DFT-HSE06 gives BaSnO$_{3}$ (space group Cmmm, #65) (on the lattice of PbSnO3) a calculated energy gap of 2.4 eV. Experiment gives unstrained BaSnO3 (perovskite, Pm-3m) a band gap of 3.1 eV.

DFT-PBEsol predicts that Ga$_{4}$Al$_{4}$As$_{7}$Sb (space group Pm, #6) (-3% uniaxial strain along [001]) has a maximum distance from As to its first-shell neighbors of 2.476 Å and an average transverse strain of 0.668 %.

PET-OMat-S+D3(BJ) (machine-learned potential) predicts that Hg2ZnSe3 (space group I-4m2) has an enthalpy of formation of -0.3 eV atom⁻¹.

DFT-PBEsol predicts that MgCd$_{3}$S$_{2}$Se$_{2}$ (space group Amm2, #38) has a calculated minimum direct energy gap of 1.083 eV.

PET-MAD-S 1.6+D3(BJ) (machine-learned potential) predicts that Ga$_{3}$AlAs$_{4}$ (space group Amm2, #38) (at 1.5 GPa) has a volume of 22 A^3/atom.

DFT-PBEsol predicts that Ge2SbPO (space group Cm) has a cell length a of 6.311 Å, a lattice constant b of 11.08 Å, a c-axis lattice parameter of 12.46 Å, a crystallographic density D$_{x}$ of 4.788 g/cm³, an average nearest-neighbor distance of 2.102 Å and a lattice angle β of the conventional cell of 90.75 deg.

AM05 predicts that Pb$_{2}$HfTiO$_{6}$ (space group P4mm, #99) (-1.5% biaxial strain in the (100) plane) has a CBM effective mass of 0.46 m_e.

DFT-r2SCAN predicts that C14 ScOs$_{2}$ (+1.5% uniaxial strain along [1-100]) (remark: doubtful: the k-mesh, or the interpolation on it, may be too coarse) has a strain-induced change in total energy of 2.328 meV atom⁻¹ and a uniaxial stress σ (positive in tension) of 2.572 GPa.

DFT-PBE predicts that Rb$_{3}$CuO$_{2}$ (space group R$\bar{3}$c, #167) has a volume of 25 A^3/atom. When Rb3CuO2 (P21/c) is measured, the volume is 23.79 Å³/atom (diffraction).

AM05 predicts that rock-salt ZrN (space group Fm-3m) has a volume of 12 A^3/atom. Measurements on it find a volume of 11.99 Å³/atom (diffraction).

DFT-r2SCAN predicts that ZnO (space group P42/mnm) has a volume of 12 A^3/atom. In the lab, ZnO (P63mc) shows a volume of 11.80 Å³/atom (diffraction).

DFT-PBE predicts that Zn$_{2}$SeTe (space group P3m1, #156) has a lowest Γ-point phonon frequency excluding acoustic modes (imaginary reported as negative) of 44.34 cm⁻¹.

DFT-HSE06 gives Pb$_{4}$SSe$_{3}$ (space group Imma, #74) (remark: doubtful: it includes the strain energy of another functional's geometry) an energy difference ΔE with respect to the P4/mmm ordered configuration of -1.080 meV atom⁻¹.

DFT-PBEsol predicts that Cs$_{2}$Sn$_{2}$Cl$_{5}$Br (space group Cmmm, #65) has a hole conductivity effective mass (directional harmonic mean) of 0.055 m_e.

DFT (LDA) predicts that Sc2Ga2SbN5 (space group I-4m2) (remark: doubtful: it includes the strain energy of another functional's geometry) has an enthalpy of formation of -0.9 eV atom⁻¹.

DFT (LDA) predicts that WReSe$_{4}$ (space group P2$_{1}$/m, #11) (at 6 GPa) has a mean density of states in a window of roughly ±0.4 eV centred on E$_{F}$ of 0.315 states/eV per atom.

DFT-r2SCAN predicts that InB$_{2}$N$_{2}$P (space group P3m1, #156) has a hole conductivity effective mass (directional harmonic mean) of 0.320 m_e.

DFT-HSE06 gives Al$_{4}$Sb$_{3}$As (space group P$\bar{4}$3m, #215) a calculated minimum direct energy gap of 1.555 eV.

DFT-r2SCAN gives Ag$_{3}$PS$_{4}$ (space group Pmn2$_{1}$, #31) a maximum distance from P to its first-shell neighbors of 2.066 Å.

rev-vdW-DF2 predicts that MnOF (space group Pnma) has a net magnetic moment μ of 1.3 μB per atom.

DFT-PBEsol gives CuZr (space group Cm) a volume of 17 A^3/atom.

PET-OMat-S (machine-learned potential) predicts that Tl$_{2}$Ga$_{2}$SeTe$_{3}$ (space group Fmm2, #42) (+1% biaxial strain in the (100) plane) has a strain-induced change in total energy of 0.835 meV atom⁻¹ and a ⟨σ$_{∥}$⟩ (tension positive) of 0.402 GPa.

DFT-PBEsol gives HgCdO$_{2}$ (space group R3m, #160) (remark: without LO-TO splitting) a highest phonon wavenumber at q = 0 (without LO–TO splitting) of 446 cm⁻¹.

DFT-PBE gives TmCoGe (space group Pnma) a cell length a of 6.798 Å, a lattice constant b of 4.201 Å and a c-axis lattice parameter of 7.134 Å.

DFT-r2SCAN gives Pb$_{2}$CGe (space group R3m, #160) a density of states at the Fermi level of 0.207 states/eV per atom and a ⟨v$_{F}$⟩ of 8.368 10⁵ m/s.

DFT-PBE predicts that Sr$_{3}$Zr$_{3}$In$_{2}$N$_{2}$ (space group P$\bar{4}$m2, #115) (+1.2% biaxial strain in the (001) plane) has a calculated energy gap of 0.0 eV.

CHGNet 0.3.0 (machine-learned potential) gives BaSrMn$_{2}$O$_{6}$ (space group P$\bar{6}$m2, #187) (remark: without LO-TO splitting) a highest phonon wavenumber at q = 0 (without LO–TO splitting) of 610 cm⁻¹.

DFT-PBEsol predicts that a two-dimensional structure of WTe$_{2}$ has an average nearest-neighbor distance of 2.713 Å, a vertical distance between the top and bottom atoms of 3.626 Å, a cell length a of 3.496 Å and a ⟨d⟩ from the W site to its 6 NNs of 2.713 Å.

DFT-PBEsol predicts that RuCo3GeSi3 (space group R3) (at 7.5 GPa) has a calculated energy gap of 0.0 eV.

revTPSS gives PbHgSe$_{2}$ (space group R$\bar{3}$m, #166) (remark: doubtful: it includes the strain energy of another functional's geometry) an enthalpy of formation of -0.3 eV atom⁻¹.

PBEsol+U predicts that K$_{2}$ZnZrO$_{4}$ (space group F$\bar{4}$3m, #216) (at 3 GPa) has a calculated minimum direct energy gap of 2.296 eV.

PET-OMat-S (machine-learned potential) gives HfTi$_{3}$N$_{4}$ (space group Cmmm, #65) (+3% biaxial strain in the (100) plane) a strain-induced change in total energy of 27.30 meV atom⁻¹ and a ⟨σ$_{∥}$⟩ (tension positive) of 14.07 GPa.